Computed values

When ZnCdSe2 (P6_3mc) is calculated with Stillinger-Weber (force field) (remark: without LO-TO splitting), the highest optical phonon frequency at Γ is 318 cm^-1.

When wurtzite AlN (P63mc) (-0.8% biaxial strain in the (0001) plane) is calculated with MEAM (force field) (remark: without LO-TO splitting), the highest optical phonon frequency at Γ is 819 cm^-1. As measured, AlN (F-43m) has a highest zone-centre phonon of 646 cm⁻¹ (film, infrared spectroscopic ellipsometry).

When Al2GaSc3N6 (Cm) is calculated with PET-OMAD-S (machine-learned potential) (remark: without LO-TO splitting), the highest optical phonon frequency at Γ is 726 cm^-1.

We ran PET-OMat-S (machine-learned potential) on Ta3NbP4 (Pmmm) (remark: without LO-TO splitting) and found that its highest optical phonon frequency at Γ is 377 cm^-1.

When rhombohedral germanium telluride (+1.6% biaxial strain in (0001), no Poisson relaxation) is calculated with PBEsol (remark: without LO-TO splitting), the highest optical phonon frequency at Γ is 121 cm^-1. Experimentally, unstrained GeTe (rhombohedral, R3m) has a highest zone-centre phonon of 123 cm⁻¹ (A1 mode, Raman).

We ran rVV10 on ZnPbSe2 (P3m1) (remark: without LO-TO splitting) and found that its highest optical phonon frequency at Γ is 189 cm^-1.

We ran PBEsol on SnZrCa2O6 (P4/mmm) (remark: without LO-TO splitting) and found that its highest optical phonon frequency at Γ is 817 cm^-1.

When Au3CsO2 (P-3m1) (-1.5% equibiaxial strain in (10-10)) is calculated with PBE (remark: without LO-TO splitting), the highest optical phonon frequency at Γ is 534 cm^-1.

We ran PET-OMAD-S (machine-learned potential) on C3Hf3N8 (Imm2) (remark: without LO-TO splitting) and found that its highest optical phonon frequency at Γ is 1356 cm^-1.

We ran PET-MAD-S 1.6 (machine-learned potential) on Ga2PAs (C2) (same cell size and shape as In2PAs) (remark: without LO-TO splitting) and found that its highest optical phonon frequency at Γ is 277 cm^-1.

We ran SevenNet-l3i5 (machine-learned potential) on Ni3Mn3Ge2 (R-3m) (remark: without LO-TO splitting) and found that its highest optical phonon frequency at Γ is 275 cm^-1.

When Hf2W5N7 (C2/m) is calculated with PET-OMAD-S (machine-learned potential) (remark: without LO-TO splitting), the highest optical phonon frequency at Γ is 667 cm^-1.

We ran PBEsol on 4H-silicon carbide (3 GPa) (remark: without LO-TO splitting) and found that its highest optical phonon frequency at Γ is 923 cm^-1. When SiC (3-layer polytype, F-43m) at ambient pressure is measured, the highest zone-centre phonon is 795 cm⁻¹ (Raman).

When wurtzite aluminum antimonide (P6_3mc) is calculated with LDA (remark: without LO-TO splitting), the highest optical phonon frequency at Γ is 324 cm^-1. In experiments on AlSb (F-43m), the highest zone-centre phonon is 319 cm⁻¹ (infrared reststrahlen reflectivity).

We ran PET-OMAD-S (machine-learned potential) on In3Ga2AlSb6 (Cm) (remark: without LO-TO splitting) and found that its highest optical phonon frequency at Γ is 299 cm^-1.

When ZnCd2Pd (Pmm2) is calculated with MACE-MPA-0 (machine-learned potential) (remark: without LO-TO splitting), the highest optical phonon frequency at Γ is 157 cm^-1.